r2SCAN predicts that B1 cadmium(II) telluride (+1% (001) biaxial strain) (remark: doubtful) has a DOS at E$_F$ of 0.403 states/eV per atom.
PBEsol predicts that C$_2$HfSi (R3m) (remark: without LO-TO splitting) has a highest optical phonon frequency at Γ of 780 cm⁻¹.
PBEsol predicts that BiKNaNbO$_6$ (Pmmm) has a computed bandgap of 0.0 eV.
rVV10 gives Ge$_2$S$_5$SbSc (P3m1) (remark: doubtful) an electron effective mass of 0.74 m0.
PBE predicts that alpha-dirhodium trioxide (+1.5% (10-10) biaxial strain) has an atomic volume of 11 A^3/atom.
PBEsol predicts that lithium indate (LiInO$_2$) (R-3m) (remark: doubtful) has a harmonic mean of the directional hole effective masses of 1.774 m0.
PBE predicts that La$_2$MoSbTe$_2$ (P-4m2) has an atomic volume of 29 A^3/atom.
PBE predicts that CuMnCl4 (Cmmm) (remark: doubtful: it relaxed to a cell whose proportions differ from the given one's by over 8%) has a near-Fermi-level density of states (DOS, window half-width ≈ 0.2 eV) of 0.561 states/eV per atom, a spin polarisation near the Fermi level of 99.25 % and a highest spin moment of any atom of 4.262 μB.
vdW-DF predicts that La2ScAlO6 (P4/mmm) has a harmonic mean of the directional hole effective masses of 0.781 m0.
LDA predicts that wurtzite FH$_4$N (+1% (0001) biaxial strain, out-of-plane dimension fixed) (remark: without LO-TO splitting) has a highest optical phonon frequency at Γ of 3042 cm⁻¹. Experimentally, unstrained FH4N (P63mc) has a highest zone-centre phonon of 2876 cm⁻¹ (powder, Raman spectroscopy).
MACE-MPA-0 (machine-learned potential) predicts that CoPd$_2$PtSi$_4$ (Pm) has a lowest optical phonon frequency at Γ (imaginary shown as negative) of 68.99 cm⁻¹.
HSE06@PBE predicts that Mo$_2$SSe$_2$Te (Pm) (uniaxial strain ε = -1% along [010]) has a computed minimum direct band gap of 1.381 eV.
PBE predicts that zinc blende tin monocarbide (F-43m) (at 8 GPa) has a unit-cell edge length a of 4.993 Å, a ρ$_{calc}$ of 6.976 g/cc, an average nearest-neighbor distance of 2.162 Å, a shortest C–neighbor distance in the first coordination shell of 2.162 Å, a distance from carbon to the furthest atom in its first coordination sphere of 2.162 Å and a relative volume change of -5.565 %.
PW91 predicts that a 2D sheet of MoReS$_4$ has a near-Fermi-level density of states (DOS, window half-width ≈ 0.2 eV) of 0.560 states/eV per atom.
PET-OMat-S (machine-learned potential) gives N$_6$TaV$_5$ (P-6m2) an atomic volume of 9 A^3/atom.
LDA gives WMo2SnSe8 (P-6m2) a near-Fermi-level density of states (DOS, window half-width ≈ 0.4 eV) of 0.196 states/eV per atom.
PBE predicts that CdMnO$_2$ (P4/mmm) (same cell size and shape as MgCdO$_2$) has a total magnetic moment per atom of 1.2 μB/atom.
TPSS predicts that Ba$_2$O$_6$SnTi (P4/mmm) (remark: doubtful) has an electron effective mass of 0.41 m0.
PBEsol predicts that pyrite-type tin(IV) oxide (remark: doubtful) has a harmonic mean of the directional hole effective masses of 2.850 m0.
PET-OMat-S (machine-learned potential) predicts that ordered Ba0.5Ca0.5TiO3 (P4/mmm, No. 123) (-2.4% biaxial strain in the (110) plane) has an atomic volume of 12 A^3/atom.
PET-OMAD-S+D3(BJ) (machine-learned potential) gives AlAs$_4$B$_4$Ga$_3$N$_4$ (P-6m2) a ΔE$_f$ of 0.1 eV atom⁻¹.
PBEsol predicts that F$_6$KLiV (F-43m) has a ρ$_{calc}$ of 2.935 g/cc, an average nearest-neighbor distance of 1.976 Å, a unit-cell edge length a of 7.816 Å and an average distance from the Li site to its 6 nearest neighbors of 2.056 Å.
r2SCAN gives CuAu-ordered GaAlN2 (P-4m2) a computed minimum direct band gap of 3.360 eV.
PBE predicts that AuKNa$_2$O$_2$ (Imm2) (remark: doubtful: the gap is so narrow that the bands may be inverted) has an electron effective mass of 0.34 m0.
RPBE+D3 predicts that Cd3HgTe4 (P-43m) has an atomic volume of 36 A^3/atom.
MACE-MPA-0 (machine-learned potential) gives Fe$_2$LaO$_6$Sr (P4/mmm) an incompressibility of 157 GPa.
PBE gives bismuth(III) fluoride (BiF$_3$) (Pm-3m) an electron effective mass of 0.45 m0.
PBEsol predicts that Cu$_3$S$_2$Se (P-6m2) has a near-Fermi-level density of states (DOS, window half-width ≈ 0.4 eV) of 0.313 states/eV per atom.
r2SCAN gives Sr2IrVO6 (I4/m) (+2% biaxial strain in the (110) plane) a strain energy of 9.315 meV/atom and a mean biaxial stress (tension positive) of 6.426 GPa.
PBEsol gives As$_2$In$_8$P$_3$Sb$_3$ (Pm) (+1.5% (100) biaxial strain) a unit-cell edge length a of 7.497 Å, a unit-cell edge length b of 8.849 Å, a c-axis lattice parameter of 7.682 Å, a ρ$_{calc}$ of 5.286 g/cc, an average nearest-neighbor distance of 2.629 Å and a shortest In–neighbor distance in the first coordination shell of 2.555 Å.
LDA predicts that GeSiTi$_2$ (P-6m2) (-1% (11-20) biaxial strain) has an average Fermi velocity of 3.018 10⁵ m/s, a strain energy of 1.403 meV/atom and a mean biaxial stress (tension positive) of -1.403 GPa.
PET-MAD-S 1.6 (machine-learned potential) gives orthorhombic zinc silicon nitride a ΔE$_f$ of -1.0 eV atom⁻¹.